Within PBE+D3(BJ), ReSTe in P-6m2, no. 187 is found to have a volume per atom of 20.1 Å³ per atom. When ReSTe (F-43m) is measured, the volume is 21.19 Å³/atom (diffraction).
Within PBE, Ag3Pd3Sn2 in Pmm2, no. 25 is found to have a volume per atom of 17.7 Å³ per atom.